formula & symmetry & case & method & computed energy band gap [eV] & lab value \\
\hline
ferroelectric lithium tantalate & - & biaxial ε$_∥$ = -0.5%, (0001) plane & PBE0@PBE & 6.3 & unstrained LiTaO3 (R3c): band gap 4.7 eV \\
Al2SeS & - & sheet, +3% biaxial strain in its plane & HSE06 & 2.7 & - \\
Al$_2$InAs$_3$ & P3m1 & uniaxially strained by +0.8% along [0001] & PBE0 & 2.2 & - \\
indium(III) fluoride & R$\bar{3}$c & relaxed from the R32 structure & HSE06 & 6.4 & band gap 8.2 eV \\
Li3Cu & Pm-3m & - & PBEsol & 0.0 & - \\
ZrS2 & I41/amd & - & HSE06@PBE & 1.4 & ZrS2 (P-3m1): band gap 1.82 eV \\
WMoS4 & - & sheet & HSE06@PBE & 2.3 & - \\
Sn$_2$S$_3$Se & Cm & biaxial ε$_∥$ = -1.5%, (100) plane & PBE+D3(BJ) & 0.9 & - \\
TiHfMgBaO$_6$ & F$\bar{4}$3m & - & GW (G0W0 from PBE) & 2.3 & - \\
1T-platinum(IV) sulfide & - & biaxial ε$_∥$ = -1.2%, (0001) plane & rev-vdW-DF2 & 0.4 & unstrained PtS2 (P-3m1): band gap 0.95 eV \\
Pt$_4$NaKSe$_3$S$_3$ & Cm & biaxial ε$_∥$ = +1.6%, (001) plane & HSE06@PBE & 1.6 & - \\
ordered InGa$_{0.5}$Al$_{0.5}$S$_3$ & P$\bar{6}$m2, no. 187 & at 4 GPa & GW (G0W0 from PBE) & 1.6 & - \\
Ga$_2$InP$_2$Sb & P3m1 & fixed InGa$_2$As$_2$Sb cell & PBEsol & 0.0 & - \\
rock-salt cesium hydride & Fm$\bar{3}$m & - & GW (G0W0 from PBE) & 4.2 & band gap 4.4 eV (at zero pressure) \\
GaIn$_5$Se$_6$ & - & free-standing 2D crystal, biaxial in-plane strain ε = -1.5% & PBEsol & 1.8 & - \\
Mg3SeTe2 & Imm2 & +1.5% biaxial strain in the (010) plane & HSE06@PBE & 2.9 & - \\
FeCo$_2$Si & Fm$\bar{3}$m & - & PBE+D2 & 0.0 & - \\
AlAsS$_2$Se$_2$ & P$\bar{4}$ & uniaxially strained by +1% along [110] & PBE+D3(BJ) & 1.2 & - \\
ReZnS$_4$ & P2/m & - & LDA (VWN) & 0.0 & - \\
Al$_5$InAs$_6$ & P3m1 & sheared by +3.6% between the [1$\bar{1}$00] and [11$\bar{2}$0] axes & HSE06@PBE & 1.4 & - \\
GeSb2STe3 & - & sheet, -1.6% uniaxial strain along a shortest lattice vector & HSE06 & 0.5 & - \\
BAlAsSb & Pmm2 & - & WC & 0.0 & - \\
hexagonal CdH$_2$O$_2$ & - & uniaxially strained by +1.5% along [11$\bar{2}$0] & HSE06@PBE & 3.3 & CdH2O2 (P-3m1): band gap 4.45 eV (nanostructure, 40 nm, optical absorption) \\
hexagonal tungsten(VI) oxide & P6/mmm & - & GW (G0W0 from PBE) & 1.1 & WO3 (P6/mmm): band gap 2.81 eV (nanostructure, UV-vis diffuse reflectance) \\